DFT results

AlNbO4 in P-4m2; r2SCAN meta-GGA (remark: doubtful); hole effective mass (harmonic mean over directions) 1.060 m_e
YSc3Al2N6 in P3m1, P3m1 order with 8% unlike pairs; r2SCAN meta-GGA; crystallographic density Dx 4.593 g/cm3; avg. NN distance rNN 2.197 Å; unit cell dimension a 3.141 Å; lattice parameter c 30.61 Å
rock salt KBr in #225, external pressure of 1 GPa; PBEsol+D3(BJ); average electron effective mass 0.36 m_e [experiment: KBr (Fm-3m) at ambient pressure: electron mass = 0.7 m_e (polaron, cyclotron resonance)]
B2 CoGa; DFT (PBE); atomic volume 12.0 Å3/atom [experiment: volume = 11.98 Å³/atom (diffraction)]